DFT results

## AlMgNS [P4/mmm]
HSE06 results
calculated minimum direct energy gap: 1.216 eV

## chalcopyrite MgGeAs2
MS1 results
average volume per atom: 25 Å3/atom

## Ti2BiLiO6 [Pmm2]
TASK results
calculated VBM–CBM gap: 3.8 eV

## Ga3Ni6Nb2Hf [Immm]
LDA results
remark: doubtful: it includes the strain energy of another functional's geometry
mixing energy relative to NbNi2Ga and HfNi2Ga in the Fm-3m structure: -5.021 meV/atom

## Al6AsPS4 [C2/m], on the lattice of Sc6AsPS4
GGA-PBEsol results
remark: without LO-TO splitting
highest phonon wavenumber at q = 0 (without LO–TO splitting): 337 1/cm

## InTlFr2I3Br [Pm]
GGA-PBEsol results
Tl–neighbour distance averaged over the 6 closest atoms: 3.459 angstrom
In–neighbour distance averaged over the 6 closest atoms: 3.444 angstrom

## GePb8C [R3m]
HSE06 results
E_f: 0.7 eV atom⁻¹

## ZrBi2CaO6 [R3], at a pressure of 3 GPa
GGA-PBEsol results
ε(0): 35

## Mg2In [Immm]
GGA-PBEsol results
unit cell dimension a: 3.232 angstrom
lattice constant b: 4.467 angstrom
lattice parameter c: 9.292 angstrom
crystallographic density Dx: 4.046 g/cm³
mean distance to the closest neighbouring atom: 3.086 angstrom

## AlCuAg [I4mm]
GGA-PBEsol results
average volume per atom: 14 Å3/atom

## YSrSi [P4/nmm], at the lattice parameters of SrYGa
GGA-PBEsol results
near-Fermi-level density of states (DOS, window half-width ≈ 0.2 eV): 0.953 states/eV per atom
direction-averaged Drude plasma frequency: 2.761 eV
ab-plane unscreened plasma frequency: 2.810 eV
Drude ħω_p (c-axis component): 2.661 eV
direction-averaged ρλ: 21.34 10⁻¹⁶ Ω m²
ab-plane ρ × λ: 20.02 10⁻¹⁶ Ω m²

## CaPtGeSi2 [I4mm], on the lattice of CaNiGeSi2
GGA-PBEsol results
minimum optical phonon frequency ω_min at the Γ point (imaginary modes negative): 98.30 1/cm

## wurtzite ZnTe [P63mc], +1.8% shear strain between [1-100] and [11-20]
HSE06 results
calculated minimum direct energy gap: 2.223 eV
observed: ZnTe (P63mc): band gap 2.3 eV (nanostructure, micro-photoluminescence of single nanowires at room temperature)

## MoAg8 [I4/mmm]
r²SCAN results
minimum optical phonon frequency ω_min at the Γ point (imaginary modes negative): 83.95 1/cm

## ordered Ti0.5Zr0.5Zn [Fm-3m]
RPA@r2SCAN results
E_f: -0.2 eV atom⁻¹

## Ag2LaSrSi2 [P-3m1]
SevenNet-0 (machine-learned potential) results
shear modulus (VRH average): 19.21 GPa
isotropic Young's modulus in the Voigt–Reuss–Hill (VRH) scheme: 51.25 GPa
c11: 90.32 GPa
c12: 45.17 GPa
c13: 40.89 GPa
c33: 51.66 GPa